Compound & Symmetry & System & Functional & Remark & Result & experiment \\
\hline
tetragonal FeNiTlS$_{2}$ & I$\bar{4}$m2 & (100) surface, thickness t = 5.5 Å & PBEsol & not the ground state & magnetic moment 0.06 Bohr magnetons per atom & - \\
rhombohedral SnBiSbTe$_{4}$ & R3m & sheet, thickness of 2 layers & rev-vdW-DF2 & - & calculated E$_{gap}$ 0.43 eV & - \\
orthorhombic GeS & Pnma & sheet, 1L & LDA & - & EA 3.64 eV & GeS (Pnma): electron affinity 4.11 eV (photoemission ionisation energy minus band gap) \\
wurtzite SiC & - & (10$\bar{1}$0) surface, hydrogen-terminated film, 8.0 Å thick & PBEsol & - & ionisation energy 4.99 eV & - \\
tetragonal Li$_{3}$Cl$_{2}$I & I4/mmm & (100) surface, thickness t = 7.8 Å & LDA & - & calculated E$_{gap}$ 3.11 eV & - \\
rhombohedral Cs$_{2}$BrCl & R$\bar{3}$m & (11$\bar{2}$0) surface, thickness t = 7.5 Å & HSE06@PBE & - & calculated E$_{gap}$ 4.86 eV & - \\
MgBe2As2 & P-3m1 & (11-20) surface, 7.5 Å film & r²SCAN & - & EA 3.49 eV & - \\
TiMoN & I-4m2 & (100) surface, 6.3 Å film & optB88-vdW & - & DOS within ~0.2 eV of E$_{F}$ 0.859 states/eV per atom & - \\